Calculated properties

Sc4SiTe3 (space group P2/c) by r²SCAN → ΔH_f -1.23 eV/atom
Gd8MnAl7O24 (space group P-1), (021)-oriented surface by r²SCAN → surface energy 1.45 J m-2
CsAuTe2Se (space group C2/c) by r2SCAN+rVV10 → net magnetization 0.00 μ_B/atom
HfTaSe4 (space group C2/m) by r2SCAN+D4 → ΔH_f -1.20 eV/atom
BeHgSi2P4 (space group I-4), (100)-oriented surface by r²SCAN → VBM depth below vacuum 5.43 eV
Ca3SbN (space group Pm-3m) by r²SCAN → atomic volume 22.8 Å³ per atom; vs measured: volume 22.87 Å³/atom (diffraction)
Y2AuGe (space group Amm2) by GGA-PBEsol → theoretical density 8.08 g/cc, E_hull (compound itself excluded from the hull) 6 meV/atom, D(E_F) 0.41 per eV per atom
Y3In5 (space group Cmcm), (111)-oriented surface by r²SCAN → E_ads(O) from r2SCAN -2.262 eV
NbNi12Sn3 (space group P4/mmm) by r²SCAN → atomic volume 12.4 Å³ per atom
Nb11W5 (space group Pm-3m) by r²SCAN → atomic volume 17.2 Å³ per atom
Ba5GaI4 (space group I4/m) by r2SCAN+rVV10 → equilibrium crystal shape (ECS) elongation 1.07, flatness of the equilibrium crystal shape 1, surface area fraction of the dominant form on the equilibrium crystal shape 58 %, Wulff-averaged surface energy 0.35 J m-2, energy of formation of a 5 nm nanocrystal -1.286 eV/atom, sphericity Ψ of the equilibrium particle shape 0.88
Hf4N3 (space group R3m), (10-11) surface by r²SCAN (remark: on the first side of (10−11)) → r2SCAN N2(g) dissociative chemisorption barrier 0.00 eV
RbCaBr3 (space group Pnma), neutral Ca vacancy, Ca-rich by r2SCAN+rVV10 → defect formation energy 8.40 eV
Ca3Ni8Pt (space group R-3m) by r²SCAN → atomic volume 14.6 Å³ per atom
Hf5Ge2Sb2 (space group Cmce) by r²SCAN → atomic volume 20.6 Å³ per atom
Sc24CuZn12N12 (space group Amm2), non-spin-polarized by r²SCAN → ΔH_f -1.20 eV/atom
Ba6PtTi5O18 (space group P3m1) by r²SCAN → theoretical density 6.41 g/cc, E_hull (compound itself excluded from the hull) -5 meV/atom, cohesive energy (E_coh) 6.22 eV/atom
Sc4Si2N (space group I4/mmm) by r²SCAN → shear modulus G 64 GPa, elastic modulus (E) 160 GPa
BaSiO3 (space group R-3m), interstitial P by r2SCAN, against HSE06's band edges → donor ionization energy 1.85 eV, acceptor energy level E_A measured from the top of the valence band 3.46 eV, deepest defect level measured from the nearest band edge 2.49 eV
MoIr2 (space group Cmcm), (010) surface by r²SCAN → surface energy 2.94 J m-2
CaZr4O9 (space group C2/m) by a search for surface states (r2SCAN) (remark: may differ on a face or cut of like energy; a learned potential puts a cut that couldn't be used 0.14 J/m² lower; the crystal distorts in a learned potential) → calculated in-gap extent of unoccupied surface states below the bulk CBM 0.00 eV, calculated in-gap extent of occupied surface states above the bulk VBM 0.20 eV, calculated total in-gap energy width of surface states 0.20 eV
ordered Hf0.5Zr0.5O2 (space group P-4m2), Hf-site Ca by r2SCAN, against HSE06's band edges → acceptor energy level E_A measured from the top of the valence band 1.29 eV, deepest defect level measured from the nearest band edge 1.29 eV
CrThSbO6 (space group P-31c) by r2SCAN+U → atomic volume 13.0 Å³ per atom
Hf4Fe3Cu (space group P4/mmm) by r²SCAN → atomic volume 15.9 Å³ per atom
TiCu2 (space group Cmcm), compare: mixture by LDA against the same mixture relaxed again → LDA energy relative to the mixture of competing phases -5 meV/atom
Sr3Ir2Sn2 (space group Pbcm) by r²SCAN → formation energy E_f of the most favorable swap defect between two different elements 1.29 eV
K7Ca8Bi8CdCl48 (space group P-3) by r²SCAN (remark: the magnetic order is undecided) → net magnetization 0.01 μ_B/atom
Mg2ZnSeS2 (space group Cmc21) by r2SCAN+rVV10 → theoretical density 3.16 g/cc, E_hull (compound itself excluded from the hull) 53 meV/atom, cohesive energy (E_coh) 3.71 eV/atom
MAX-phase Zr2GaC by r²SCAN → theoretical density 6.45 g/cc, E_hull (compound itself excluded from the hull) 38 meV/atom, cohesive energy (E_coh) 6.29 eV/atom, D(E_F) 0.30 per eV per atom
Ho2GaSi (space group P21/m) by GGA-PBEsol (remark: 4f moments left out) → net magnetization 0.00 μ_B/atom
Sc3RuC4 (space group Immm), (100)-oriented surface by r2SCAN+rVV10 → surface energy 2.52 J m-2
SrPtTeO6 (space group P312) by r²SCAN → net magnetization 0.00 μ_B/atom